DFT results

According to PET-OMAD-S (machine-learned potential), Li₂PtAl (F-43m) (remark: without LO-TO splitting) has a maximum zone-center phonon frequency (no LO-TO splitting) of 441 cm⁻¹.
At the PET-OMat-S (machine-learned potential) level, fluorite-type SrCl2 (Fm-3m) (+2% biaxial strain in the (001) plane) (remark: without LO-TO splitting) shows a maximum zone-center phonon frequency (no LO-TO splitting) of 173 cm⁻¹.
At the SCAN level, GaAl₂P₂As (I-4m2) (remark: without LO-TO splitting) shows a maximum zone-center phonon frequency (no LO-TO splitting) of 450 cm⁻¹.
According to DFT-r2SCAN, C11b Ti₂Pd (remark: without LO-TO splitting) has a maximum zone-center phonon frequency (no LO-TO splitting) of 317 cm⁻¹.
According to PET-OMat-S (machine-learned potential), TaRhCo₂ (P4/mmm) (remark: without LO-TO splitting) has a maximum zone-center phonon frequency (no LO-TO splitting) of 246 cm⁻¹.
At the DFT-PBEsol level, zinc-blende SiC (remark: without LO-TO splitting) shows a maximum zone-center phonon frequency (no LO-TO splitting) of 788 cm⁻¹. Experimentally, SiC (F-43m) has a highest zone-centre phonon of 797.5 cm⁻¹ (3C (zinc blende), 292 K, FTIR reflectance).
At the DFT-PBEsol level, AlBP₂ (P-4m2) ((110) plane strained biaxially by -0.75%) (remark: without LO-TO splitting) shows a maximum zone-center phonon frequency (no LO-TO splitting) of 672 cm⁻¹.
At the DFT-PBEsol level, TiTaCN (P4/mmm) (remark: without LO-TO splitting) shows a maximum zone-center phonon frequency (no LO-TO splitting) of 632 cm⁻¹.
According to DFT-PBEsol, rock-salt SrS (Fm-3m) (at 2 GPa) (remark: without LO-TO splitting) has a maximum zone-center phonon frequency (no LO-TO splitting) of 199 cm⁻¹. Experimentally, SrS (NaCl type, Fm-3m) at ambient pressure has a zone-centre TO phonon of 194 cm⁻¹.
At the DFT-PBEsol level, Ca₂Pd₂Mg (Immm) (remark: without LO-TO splitting) shows a maximum zone-center phonon frequency (no LO-TO splitting) of 290 cm⁻¹.
According to SevenNet-0 (machine-learned potential), ZrRuCoSi2 (I-4m2) (remark: without LO-TO splitting) has a maximum zone-center phonon frequency (no LO-TO splitting) of 463 cm⁻¹.
According to DFT-PBEsol, 1T-PdTe₂ ((0001) plane strained biaxially by +1.6%) (remark: without LO-TO splitting) has a maximum zone-center phonon frequency (no LO-TO splitting) of 178 cm⁻¹.
At the DFT-PBEsol level, HgBeS₂ (R3m) (remark: without LO-TO splitting) shows a maximum zone-center phonon frequency (no LO-TO splitting) of 588 cm⁻¹.
At the DFT-r2SCAN level, NbMo₂ (I4/mmm) (remark: without LO-TO splitting) shows a maximum zone-center phonon frequency (no LO-TO splitting) of 266 cm⁻¹.
According to DFT-PBEsol, TiSiCN (P4/mmm) (remark: without LO-TO splitting) has a maximum zone-center phonon frequency (no LO-TO splitting) of 634 cm⁻¹.
At the DFT (LDA) level, NiAgCu₂ (P4/mmm) (remark: without LO-TO splitting) shows a maximum zone-center phonon frequency (no LO-TO splitting) of 257 cm⁻¹.
According to DFT-PBEsol, B1 NaF ((001) plane strained biaxially by -0.5%) (remark: without LO-TO splitting) has a maximum zone-center phonon frequency (no LO-TO splitting) of 252 cm⁻¹. Experimentally, unstrained NaF (Fm-3m) has a highest zone-centre phonon of 250.5 cm⁻¹.
According to PET-OMAD-S (machine-learned potential), Rb2HgO2 (I4/mmm) (remark: without LO-TO splitting) has a maximum zone-center phonon frequency (no LO-TO splitting) of 614 cm⁻¹.
At the PET-OMat-S (machine-learned potential) level, MoPdSi₂ (P4/mmm) (remark: without LO-TO splitting) shows a maximum zone-center phonon frequency (no LO-TO splitting) of 300 cm⁻¹.
At the PET-OMat-S (machine-learned potential) level, B2 MgLa (+2% [001] uniaxial strain) (remark: without LO-TO splitting) shows a maximum zone-center phonon frequency (no LO-TO splitting) of 192 cm⁻¹.
At the PET-OMAD-S (machine-learned potential) level, NbWSi₄ (P4/mmm) (remark: without LO-TO splitting) shows a maximum zone-center phonon frequency (no LO-TO splitting) of 396 cm⁻¹.
According to PET-OMAD-S (machine-learned potential), Co₄GeSi₃ (R3) (remark: without LO-TO splitting) has a maximum zone-center phonon frequency (no LO-TO splitting) of 421 cm⁻¹.
According to DFT-PBEsol, Al (R-3m) (remark: without LO-TO splitting) has a maximum zone-center phonon frequency (no LO-TO splitting) of 420 cm⁻¹.
At the DFT-PBE level, hexagonal WC (P-6m2) (remark: without LO-TO splitting) shows a maximum zone-center phonon frequency (no LO-TO splitting) of 610 cm⁻¹.